Simulation summary

Formula	Symmetry	Method	Remark	Result	measured
wolframite InNbO<sub>4</sub>	-	r²SCAN	-	lattice constant a 4.856 Å; lattice constant b 5.799 Å; lattice constant c 5.155 Å; cell angle β 91.01 degrees	a = 4.843, b = 5.771, c = 5.149 Å (powder X-ray diffraction at ambient conditions, on the paper's own axes)
K<sub>3</sub>Cr<sub>2</sub>P<sub>3</sub>S<sub>12</sub>	P2<sub>1</sub>/c, monoclinic	revPBE	it relaxed far from the starting structure	lattice constant a 10.470 Å; lattice constant b 13.322 Å; lattice constant c 19.825 Å; cell angle β 113.30 degrees	-
tetragonal scheelite BiVO<sub>4</sub>	-	HSE06	-	lattice constant a 5.109 Å; lattice constant c 11.635 Å	a = 5.147, c = 11.722 Å (tetragonal scheelite type)
Ba<sub>3</sub>GeS<sub>5</sub>	Pnma, orthorhombic	r2SCAN+rVV10	-	lattice constant a 12.001 Å; lattice constant b 9.564 Å; lattice constant c 8.599 Å	a = 12.053, b = 9.55, c = 8.598 Å (296 K, diffraction, on the paper's own axes)
MnSiO3	P21/c	r²SCAN	-	lattice constant a 9.537 Å; lattice constant b 9.301 Å; lattice constant c 5.340 Å; cell angle β 102.33 degrees	-
Ag<sub>2</sub>VI<sub>3</sub>O<sub>11</sub>	Pbca, orthorhombic	r2SCAN0	-	lattice constant a 7.074 Å; lattice constant b 34.971 Å; lattice constant c 7.866 Å	-
K2WO4	C2/m	r²SCAN	-	lattice constant a 12.376 Å; lattice constant b 6.090 Å; lattice constant c 7.535 Å; cell angle β 115.79 degrees	a = 12.39, b = 6.105, c = 7.56 Å (crystal structure determination, on the paper's own axes)
rock-salt CaS	-	GGA-PBE	-	lattice constant a 5.711 Å	a = 5.697 Å
9R-BaRuO<sub>3</sub>	-	rVV10	-	lattice constant a 5.798 Å; lattice constant c 21.960 Å	a = 5.747, c = 21.602 Å (9R)
wurtzite ZnS	P6<sub>3</sub>mc, hexagonal	rev-vdW-DF2	-	lattice constant a 3.819 Å; lattice constant c 6.272 Å	a = 3.823, c = 6.256 Å (wurtzite)
Hg<sub>3</sub>Se<sub>2</sub>Br<sub>2</sub>	C2/m, monoclinic	rev-vdW-DF2	-	lattice constant a 17.608 Å; lattice constant b 9.359 Å; lattice constant c 10.002 Å; cell angle β 90.62 degrees	a = 17.529, b = 9.408, c = 9.775 Å (on the paper's own axes)
Heusler Mn<sub>2</sub>VAl	-	GGA-PBEsol	-	lattice constant a 5.743 Å	a = 5.909 Å (L2_1 Heusler, polycrystal, 298 K, as-cast, partial atomic disorder, X-ray diffraction)
mullite-type Bi<sub>2</sub>Fe<sub>4</sub>O<sub>9</sub>	-	HSE06+D3	D3 may have made this false	lattice constant a 7.934 Å; lattice constant b 8.381 Å; lattice constant c 5.981 Å	a = 7.905, b = 8.428, c = 6.005 Å (diffraction, on the paper's own axes)
body-centered cubic V	-	LAK	-	lattice constant a 3.076 Å	a = 3.027 Å (diffraction)
B27 FeB	-	r2SCAN+D4	-	lattice constant a 5.461 Å; lattice constant b 2.919 Å; lattice constant c 4.034 Å	a = 5.51, b = 2.95, c = 4.06 Å (powder, room-temperature XRD, on the paper's own axes)
D022 VNi<sub>3</sub>	-	r²SCAN	-	lattice constant a 3.490 Å; lattice constant c 7.131 Å	a = 3.542, c = 7.173 Å (D022)